DFT results

Task: estimate the MACE-MPA-0 (machine-learned potential) result for FeNiSe₂ (space group P3̄m1, No. 164).
Answer: cell volume per atom 15.8 Å³ per atom

Task: estimate the DFT-PBE result for Cs₂FBr (space group R3̄m, No. 166) (on the lattice of Cs2FCl).
Answer: average nearest-neighbor distance ⟨d_NN⟩ 3.197 Å and average distance from the Br site to its 6 nearest neighbors 3.522 Å

Q: What does Stillinger-Weber (force field) give for 8H-ZnS (space group P63mc)?
A: The cell volume per atom is 19.7 Å³ per atom.
When it is measured, the volume is 19.71 Å³/atom (8-layer polytype, diffraction).

Q: What does DFT-PBEsol give for GeHf₂N₄ (space group P2₁/m, No. 11)?
A: The minimum optical phonon frequency ω_min at the Γ point (imaginary modes negative) is 56.34 cm⁻¹, the orientationally averaged electronic relative permittivity ε_r,∞ is 6.541 and the zero-frequency electronic refractive index (directional average) is 2.558.

Q: What does rev-vdW-DF2 give for TaRuSi (space group Ima2) (+2% biaxial strain in the (001) plane)?
A: The mean density of states in a window of roughly ±0.4 eV centred on E_F is 0.694 states/eV per atom.

Q: What does GFN1-xTB (tight binding) give for NbW₂MoSe₈ (space group P3m1, No. 156) (-1.2% biaxial strain in the (0001) plane)?
A: The cell volume per atom is 18.4 Å³ per atom.

Task: estimate the DFT-r2SCAN result for Hf3Ti2MoN6 (space group Pm).
Answer: mean density of states in a window of roughly ±0.4 eV centred on E_F 0.363 states/eV per atom

Task: estimate the GW (G0W0 from PBE) result for InGa₃Al₂P₆ (space group Pm, No. 6).
Answer: computed band-gap energy 2.17 eV

Q: What does WC give for KLaIrO₄ (space group I4mm, No. 107)?
A: The mean density of states in a window of roughly ±0.2 eV centred on E_F is 0.523 states/eV per atom.

Q: What does DFT (LDA) give for Pb₂SSe (space group Amm2, No. 38)?
A: The cell volume per atom is 26.0 Å³ per atom.

Q: What does DFT (LDA) give for a two-dimensional structure of VSnS₄?
A: The vacuum work function is 6.03 eV.

Task: estimate the DFT-PBE result for CuPt-ordered GaAlAs₂ (+2% biaxial strain in the (0001) plane).
Answer: strain-induced change in total energy 8.175 meV per atom and average in-plane stress (tensile positive) 2.751 GPa

Task: estimate the revPBE result for B₄Ge (space group R3̄m, No. 166).
Answer: cell volume per atom 9.9 Å³ per atom

Task: estimate the r2SCAN+rVV10 result for WMo3S8 (space group Pmm2) (+1% biaxial strain in the (010) plane).
Answer: computed minimum direct band gap 1.474 eV

Q: What does GFN1-xTB (tight binding) give for InGa3N4 (space group P3m1)?
A: The cell volume per atom is 13.9 Å³ per atom.

Task: estimate the r2SCAN+rVV10 result for magnetite (iron(II,III) oxide) (space group Fd3̄m, No. 227).
Answer: magnetic moment per atom 0.57 μB per atom
When it is measured, the saturation moment per atom is 0.571 μB (cubic).